compound; space group; case; method; result; measured
ZrTa2Rh9; P-3m1, #164; -; GGA-PBEsol; "DOS within ~0.4 eV of EF 0.682 states/eV per atom; G_VRH 156.0 GPa; Young's modulus (Voigt–Reuss–Hill average) 393.4 GPa; Γ-point frequency of the computational cell's topmost phonon branch 255.0 cm^-1; ΔH_mix relative to TaRh3 (Pm-3m) and ZrRh3 (Pm-3m) -6.132 meV per atom; Poisson's ratio (Voigt–Reuss–Hill average) 0.261"; -
PrAgGa2Al; I-4m2, #119; -; PET-OMat-S (machine-learned potential); B0 75 GPa; -
ordered Ga0.25Al0.75P0.25As0.75; Amm2, #38; biaxial ε∥ = -1.5%, (001) plane; r2SCAN meta-GGA; "cell parameter a 3.917 Å; lattice parameter b 7.832 Å; c-axis lattice parameter 11.40 Å; crystal density 3.861 g/cc; avg. NN distance rNN 2.402 Å; shortest center-to-vertex distance in the As coordination polyhedron 2.422 Å"; -
4H-silver; P63/mmc, #194; -1.2% axial strain in the [11-20] direction; GFN1-xTB (tight binding); "E_strained − E_unstrained 0.342 meV per atom; σ (uniaxial, tension positive) -0.622 GPa"; -
FeIn2; Fmmm, #69; in the FeSn2 lattice; v2-sregTM; magnetization M 0.00 μB/atom; -
ordered Mg0.25Cd0.5Zn0.25Te; R3m, #160; -; rVV10+U; average electron effective mass 0.08 m_0; -
Sr3MoO6; C2/m, #12; in the Ba3MoO6 lattice; HSE06 hybrid DFT; theoretical minimum direct energy gap 3.618 eV; -
WAlO4; C2/m, #12; biaxial ε∥ = +1%, (001) plane; GGA-PBEsol; cell volume per atom 10.0 Å^3/atom; unstrained WAlO4 (C2/m): volume 9.78 Å³/atom (diffraction)